First-principles data

* NiRu in No. 123: SevenNet-0 (machine-learned potential) formation enthalpy 0.1 eV atom⁻¹
* L12 Fe3Pt in No. 221: GGA-PBE (remark: doubtful: it includes the strain energy of another functional's geometry) formation enthalpy -0.1 eV atom⁻¹
* In2S3 in R-3c: revPBE (remark: doubtful: it includes the strain energy of another functional's geometry) formation enthalpy -0.4 eV atom⁻¹; vs experiment: In2S3 (I41/amd): formation enthalpy = -360 kJ/mol (298 K, thermochemical tables)
* ordered SrBrCl0.5I0.5 in No. 156: r²SCAN formation enthalpy -2.3 eV atom⁻¹